First-principles data

We ran GW (G0W0@PBE) on ordered RbBr₀.₇₅Cl₀.₂₅ in Im3̄m and found that its theoretical band gap is 6.80 eV.
As measured, Zn0.6Mg0.4O (alloy, wurtzite, P63mc) has an optical gap of 4.35 eV (film, 298 K, direct-gap plot, excitonic edge, barrier layer, optical transmittance). We ran r²SCAN on Mg2Zn3O5 in Imm2 (-1% biaxial strain in the (001) plane) and found that its theoretical E_g^dir is 1.927 eV.
We ran vdW-DF on Rb2SiF6 in Fm-3m and found that its V/N is 17.0 Å3/atom.
We ran MEAM (force field) on CoCu in P4/mmm and found that its ΔE relative to the R3̄m configuration is 58.49 meV per atom.
As measured, unstrained SiC (alpha, wurtzite, P63mc) has an electron mass of 0.6 m_e (300 K). We ran PBE+D3(BJ) on SiC in P3m1 (-1.5% biaxial strain in the (10-10) plane) and found that its electron band mass is 0.35 m0.
As measured, CsPbBr3 (Pm-3m) has a volume of 40.45 Å³/atom (diffraction). We ran GGA-PBEsol on cubic CsPbBr3 in Pm-3m and found that its V/N is 40.7 Å3/atom.
When ordered AlP₀.₂₅As₀.₇₅ in Pmm2 (cell parameters taken from Ga₄PAs₃) is calculated with GFN1-xTB (tight binding), the B_0 is 38 GPa.
When ordered Hf₀.₇₅Zr₀.₂₅S₁.₅Se₀.₅ in Pm is calculated with r2SCAN+rVV10, the electron band mass is 0.51 m0.
We ran MACE-MPA-0 (machine-learned potential) on Pb₂Si₆CGe₇ in P3m1 (under 1 GPa) and found that its V/N is 22.1 Å3/atom.
When Ca2PbZrO6 in Fm-3m (on the lattice of Sr2PbZrO6) is calculated with HSE06@PBE, the theoretical band gap is 4.33 eV.
We ran GFN1-xTB (tight binding) on Cu4Cl3Br in P3m1 and found that its θ_D from the mean sound velocity is 205.4 K.
In experiments on WO3 (P21/c) at ambient pressure, the electron mass is 0.9 m_e (298 K, approximate value). When hexagonal WO₃ in P6/mmm (under 6 GPa) is calculated with r²SCAN, the electron band mass is 0.28 m0.
We ran r2SCAN+rVV10 on ZrTaNb2N4 in P-6m2 (-1.5% uniaxial strain along [0001]) and found that its N(E) within ~0.2 eV of E_F is 0.239 states/eV per atom.
Experimentally, unstrained CoPt (tetragonal, P4/mmm) has a saturation moment per atom of 1.18 μB. When CoPt in Pm-3m (on the lattice of CoFe) is calculated with GGA-PBEsol, the total magnetic moment per atom is 0.71 μB/atom.
When HfSnSSe₃ in P3m1 is calculated with PBE+D3(BJ) (remark: doubtful: the gap is so narrow that the bands may be inverted), the reciprocal of the direction-averaged inverse hole effective mass is 0.268 m0.
When LuNbO₄ in P4̄m2 is calculated with SevenNet-0 (machine-learned potential), the V/N is 11.2 Å3/atom.
We ran MACE-MPA-0 (machine-learned potential) on MnFe₂Co in R3̄m (+2% uniaxial deformation along [112̄0]) and found that its strain energy is 0.481 meV per atom and its uniaxial stress (tension positive) is 0.668 GPa.
When TaTi₂W₄Al in P4/mmm is calculated with MACE-MPA-0 (machine-learned potential), the V/N is 16.0 Å3/atom.
When In₂GeSiO₇ in Cm is calculated with HSE06@PBE, the theoretical E_g^dir is 4.349 eV.
When K2AuCuO4 in Amm2 is calculated with SevenNet-0 (machine-learned potential), the formation energy per atom is -0.94 eV atom⁻¹.
When B1 ScN is calculated with PBE+D3(BJ), the N(E_F) is 0.017 states/eV per atom.
We ran GGA-PBE on LaYRu₆Sn₄ in P6/mmm and found that its formation energy per atom is -0.12 eV atom⁻¹.
When PbCd₅S₃Se₃ in Cm (sheared by +0.75% between the [100] and [010] axes) is calculated with HSE06@PBE, the theoretical E_g^dir is 2.084 eV.
When monoclinic ZrO₂ is calculated with DFT-LDA (remark: doubtful), the avg. NN distance r_NN is 2.059 Å and the shortest center-to-vertex distance in the Zr coordination polyhedron is 2.028 Å.
When LiAgIn₂Te₄ in I4̄ is calculated with PET-OMAD-S (machine-learned potential), the V/N is 32.7 Å3/atom.
We ran optB88-vdW on ordered Si₀.₂₅Ge₀.₇₅O₂ in C2 (+3% uniaxial deformation along [100]) and found that its electron band mass is 0.50 m0.
When InAlZnO₄ in R3m (ε_biax = +2% in the (0001) plane) is calculated with GGA-PBE, the a is 3.361 Å, the c-axis length is 25.50 Å, the ρ is 5.415 g/cm^3, the avg. NN distance r_NN is 1.970 Å, the shortest center-to-vertex distance in the Al coordination polyhedron is 1.874 Å and the distance from aluminum to the furthest atom in its first coordination sphere is 1.940 Å.
When Ca₂H₂ClBr in P4mm is calculated with PBE+D3(BJ), the V/N is 17.5 Å3/atom.
When MgSnAs₂ in R3m (-0.75% uniaxial deformation along [112̄0]) is calculated with GGA-PBE, the strain energy is 0.269 meV per atom and the uniaxial stress (tension positive) is -0.405 GPa.
Experimentally, CdCl2 (R-3m) has a volume of 24.94 Å³/atom (diffraction). When CdCl₂ in P3̄m1 is calculated with rev-vdW-DF2, the V/N is 24.9 Å3/atom.
We ran GGA-PBE on YSc₆InN₈ in Cmmm (ε_biax = +3% in the (001) plane) and found that its reciprocal of the direction-averaged inverse hole effective mass is 0.374 m0, its strain energy is 26.68 meV per atom and its average of the two in-plane principal stresses (tension taken as positive) is 11.37 GPa.
In experiments on Pt (Fm-3m), the bulk modulus is 278 GPa. We ran PET-OMAD-S (machine-learned potential) on face-centered cubic Pt and found that its B_0 is 264 GPa.